Computed values

Crystal & Space group & Case & observed & Functional & Remark & Calculated E$_g$ [eV] \\
\hline
B$_4$Ti$_3$V & Cm, #8 & -0.75% strain applied along the [100] axis & - & TM & - & 0.00 \\
Ca$_2$Cu$_6$P$_5$ & I4/mmm, #139 & -2.4% biaxial strain in (001), no Poisson relaxation & unstrained Ca2Cu6P5 (I4/mmm): band gap = 0 eV (a metal, no gap) & optB88-vdW & - & 0.00 \\
γ-N$_4$Si$_3$ & Fd$\bar{3}$m, #227 & - & band gap = 4.85 eV (powder, soft X-ray emission and absorption) & DFT-LDA & - & 3.30 \\
S$_2$Sb & C2/m, #12 & biaxial ε$_∥$ = +1.5%, (001) plane & - & HSE06+D3(BJ) & - & 1.66 \\
La3Pb4 & Immm & - & - & r2SCAN meta-GGA & - & 0.00 \\
BeMgMn$_2$Te$_4$ & Cm, #8 & +4.5% [010] uniaxial strain, lateral dimensions fixed & - & HSE06 hybrid DFT & - & 2.71 \\
C$_2$H$_6$Cl$_2$SO & P2$_1$, #4 & at 6 gigapascals & - & HSE06+D3(BJ) & - & 3.73 \\
C$_{12}$H$_8$N$_2$O$_4$ & P$\bar{1}$, #2 & - & - & rVV10 & - & 2.11 \\
GaAl₃CoRuSc₃ & No. 6 & Pm-ordered, unlike-pair fraction 67% & - & DFT (PBEsol) & - & 0.00 \\
C$_{10}$H$_8$Br$_2$F$_2$N$_2$Pd & P$\bar{1}$, #2 & - & - & r²SCAN-L & - & 2.45 \\
2H-CuO$_2$Y & - & biaxial ε$_∥$ = +1.2%, (10$\bar{1}$0) plane & unstrained CuO2Y (phase not stated): optical gap = 3.5 eV & HSE06 hybrid DFT & - & 4.00 \\
Al$_2$S$_4$Sr & I422, #97 & - & - & HSE06 hybrid DFT & - & 4.97 \\
OZn & F$\bar{4}$3m, #216 & - & band gap = 3.27 eV (zinc blende) & HSE06 hybrid DFT & - & 2.39 \\
B$_2$Rh$_3$Y & P6/mmm, #191 & - & - & HSE06 hybrid DFT & - & 0.00 \\
Ruddlesden-Popper O$_4$SnSr$_2$ & I4/mmm, #139 & - & O4SnSr2 (Cmce): optical gap = 4.6 eV (roughly, at an unstated temperature, by optical absorption) & vdW-DF-C09 & - & 2.46 \\
IrMoO$_6$Ru & P3m1, #156 & - & - & r2SCAN meta-GGA & - & 0.00 \\
La2PdNiBi2 & P-6m2 & - & - & DFT-LDA & - & 0.00 \\
GeSi$_3$Sn$_2$ & P3m1, #156 & biaxial ε$_∥$ = -3%, (0001) plane & - & HSE06 hybrid DFT & - & 0.00 \\
Cd$_2$Ga$_3$Zn$_3$ & R32, #155 & biaxial ε$_∥$ = +1%, (0001) plane & - & HSE06 hybrid DFT & - & 0.00 \\
BiCs$_3$CuRb$_2$Sb & R3m, #160 & - & - & evGW@r²SCAN & - & 1.80 \\
Li2CdTe2 & P21/m & at 1 GPa & - & HSE06 hybrid DFT & - & 1.53 \\
C$_5$H$_{13}$Cl$_3$N$_2$Zn & P2$_1$, #4 & at 8 gigapascals & - & optB88-vdW & - & 5.77 \\
Hg$_2$Pb$_5$Se$_2$Te$_5$ & R3m, #160 & - & - & HSE06 hybrid DFT & - & 0.36 \\
F$_3$HgNa & R3c, #161 & - & - & r2SCAN meta-GGA & - & 2.13 \\
Cu$_7$Pd$_3$ & C2/m, #12 & +2.4% strain applied along the [001] axis & - & HSE06 hybrid DFT & - & 0.00 \\
Sb4SeTe5 & Imm2 & at 4.5 GPa & - & r²SCAN-L & - & 0.00 \\
Se$_{10}$Sn$_3$Zr$_2$ & C2/m, #12 & -1.6% strain applied along the [010] axis & - & rev-vdW-DF2 & doubtful: the gap is so narrow that the bands may be crossed or inverted & 0.12 \\
S$_2$Se$_5$TeW$_4$ & P3m1, #156 & - & - & PBE0@PBE & - & 1.45 \\
Li7TaO6 & R3 & +0.75% shear strain between [0001] and [11-20] & - & HSE06 hybrid DFT & - & 6.13 \\
FePd7 & Fm-3m & +2.25% biaxial strain in the (110) plane, other dimensions held & - & HSE06 hybrid DFT & - & 0.00 \\
Fe$_5$NiPt$_4$ & P4/mmm, #123 & - & - & DFT (PBEsol) & - & 0.00 \\
Pb$_5$SnTe$_6$ & C2/m, #12 & - & - & LC-ωPBE & - & 4.55 \\